First-principles data

Crystal & Symmetry & Theory & Result & experiment \\
\hline
rhombohedral ordered CdS0.4Se0.4Te0.2 & R-3m, rhombohedral & PET-OMat-S (machine-learned potential) & formation energy -0.43 eV/atom & - \\
NiO & R-3m & DFT (PBEsol) & volume 8.7 Å³/atom & NiO (Fm-3m): volume = 9.12 Å³/atom (diffraction) \\
beta-BeO & - & GW (G0W0 from PBE) & calculated smallest direct gap 9.999 eV & BeO (P63mc): band gap = 10.6 eV \\
trigonal ordered Ga0.75Al0.25N & P3m1, trigonal & PBEsol+D3 & electron effective mass 0.20 m_e & - \\